First-principles data

Calculations on TlAlAu2Ti2 (space group P-4m2) with HSE06 yield a volume of 19.8 A^3/atom.
With PBEsol, we obtain for InPd2Ta (space group P4/mmm) a volume of 17.0 A^3/atom.
With r2SCAN+D3(BJ), we obtain for C5H4N2O2 (space group P21/m) a volume of 9.5 A^3/atom. Measurements on C5H4N2O2 (P21/m) find a volume of 10.17 Å³/atom (293 K, diffraction).
With PET-OMat-S (machine-learned potential), we obtain for ZnHg5S3Se3 (space group P3m1) a volume of 27.7 A^3/atom.
Calculations on TiZr4ScSi4 (space group P4/m) with HSE06 yield a volume of 18.1 A^3/atom.
Calculations on GeSe (space group P63/mmc) ((10-10) in-plane biaxial strain of -1.2%) with OFR2 yield a volume of 21.7 A^3/atom. Experimentally, unstrained GeSe (Pnma) has a volume of 22.57 Å³/atom (diffraction).
With SevenNet-0 (machine-learned potential), we obtain for LuLa2Mg3N3O3 (space group C2/m) a volume of 14.3 A^3/atom.
Calculations on IrI3 (space group R-3) with vdW-DF-cx yield a volume of 32.0 A^3/atom.
Calculations on AlAgHBr3 (space group P1) with PET-MAD-S 1.6 (machine-learned potential) yield a volume of 29.7 A^3/atom.
Calculations on Cu3AgPd2 (space group I4/mmm) (I4/mmm-ordered, unlike-pair fraction 67%) with PBEsol yield a volume of 13.3 A^3/atom.
Calculations on InAuSr (space group Pnma) with HSE06 yield a volume of 26.6 A^3/atom.
With BEEF-vdW, we obtain for C15 Rh2Eu ((001) in-plane biaxial strain of -2.4%) a volume of 18.6 A^3/atom. Experiment gives unstrained Rh2Eu (Fd-3m) a volume of 17.73 Å³/atom (diffraction).